Task: estimate the CHGNet 0.3.0 (machine-learned potential) result for Ti<sub>3</sub>MoCuNi in I4/mmm ((110) in-plane biaxial strain of +2%).
Answer: lowest optical phonon at the zone centre (negative if imaginary) -42.98 cm⁻¹

Q: What does vdW-DF3-opt2 give for WSnO4 in Pnna (+1% biaxial strain in the (001) plane)?
A: The computed smallest direct gap is 1.778 eV.
In experiments on unstrained WSnO4 (β, cubic, P213), the band gap is 2.6 eV.

Q: What does PET-OMat-S (machine-learned potential) give for CrGa in Cmcm (remark: doubtful: it relaxed to a cell whose proportions differ from the given one's by over 8%)?
A: The volume is 14.2 Å³ per atom.
As measured, CrGa (R-3m) has a volume of 13.78 Å³/atom (diffraction).

Q: What does rev-vdW-DF2 give for rhombohedral BN (at a pressure of 1.5 GPa)?
A: The lowest optical phonon at the zone centre (negative if imaginary) is 732.2 cm⁻¹.

Q: What does DFT-HSE06 give for Y5SbAs4 in Immm?
A: The density of states within about 0.2 eV of the Fermi level is 0.072 states/eV per atom.

Q: What does rVV10 give for Ta<sub>2</sub>O<sub>5</sub> in C2/m (remark: doubtful: a label or description may not fit the structure that was computed)?
A: The computed band gap is 3.28 eV.
Measurements on Ta2O5 (phase not stated) find a band gap of 4.2 eV (300 K).

Task: estimate the DFT-r2SCAN result for CoCu2 in P-62m.
Answer: magnetic moment 0.59 μB per atom

Q: What does DFT-PBEsol give for KBiSSe in R3m (remark: doubtful)?
A: The hole mass (harmonic mean over directions) is 1.574 m_e.

Task: estimate the DFT-HSE06 result for MgYNi2Si2 in P-3m1 (remark: doubtful: it includes the strain energy of another functional's geometry).
Answer: formation energy -0.67 eV per atom

Q: What does r2SCAN+D3(BJ)+SOC give for Hf<sub>2</sub>PdPt<sub>3</sub> in P4mm (cell parameters taken from Hf<sub>2</sub>PdAu<sub>3</sub>)?
A: The density of states within about 0.2 eV of the Fermi level is 0.565 states/eV per atom.

Q: What does DFT-PBEsol give for ZrHfGa<sub>6</sub> in P4/mmm?
A: The phonon-limited resistivity at 300 K is 12.3 μΩ cm.

Task: estimate the DFT-PBEsol result for AgCu2I4 in P-42m (+1.2% biaxial strain in the (001) plane) (remark: doubtful: the average over energy may be far from the value at the Fermi level itself, and can even change the other way).
Answer: density of states within about 0.2 eV of the Fermi level 0.706 states/eV per atom

Q: What does MACE-MPA-0 (machine-learned potential) give for Mo2SiGe3 in C2?
A: The volume is 14.9 Å³ per atom.

Task: estimate the DFT-HSE06 result for MgZn<sub>2</sub>S<sub>3</sub> in I-4m2 (+1.5% shear, axes [001] and [110]).
Answer: computed smallest direct gap 3.642 eV

Task: estimate the DFT-r2SCAN result for Sc<sub>6</sub>TeO<sub>12</sub> in R-3.
Answer: formation energy -3.34 eV per atom

Task: estimate the r2SCAN+D3(BJ)-ATM+SOC result for Ca4TeSI2 in P2/m.
Answer: volume 29.5 Å³ per atom

Q: What does DFT-r2SCAN give for Ba2SnGeO6 in P21?
A: The formation energy is -2.37 eV per atom.

Task: estimate the DFT-r2SCAN result for Cu<sub>2</sub>SiS<sub>2</sub>Te in Imm2 (at a pressure of 12 GPa).
Answer: computed smallest direct gap 1.197 eV

Task: estimate the PET-MAD-S 1.6 (machine-learned potential) result for Ta2MoZn in P4/mmm.
Answer: shear modulus (Hill average) 70.96 GPa, Young's modulus (Hill average) 188.1 GPa, elastic constant C11 248.8 GPa, elastic constant C12 146.7 GPa, elastic constant C13 142.4 GPa and elastic constant C33 257.2 GPa

Q: What does DFT-r2SCAN give for Ag<sub>2</sub>ZnGeTe<sub>4</sub> in I-4?
A: The electron effective mass is 0.06 electron masses.

Task: estimate the DFT-r2SCAN result for BaAg2S2 in P-3m1.
Answer: computed band gap 1.38 eV

Task: estimate the PET-OMat-S (machine-learned potential) result for Cu₂ZnTiS₂Se₂ in Fmm2.
Answer: formation energy -0.67 eV per atom

Q: What does OFR2 give for SrIn<sub>2</sub>P<sub>2</sub> in R-3m?
A: The hole mass (harmonic mean over directions) is 0.127 m_e.

Task: estimate the DFT-PBEsol result for K<sub>3</sub>OI in P4/mmm.
Answer: mean lattice thermal conductivity at 300 K 0.742 W/(m K) and mean lattice thermal conductivity at 300 K with a single isotope of each element 0.743 W/(m K)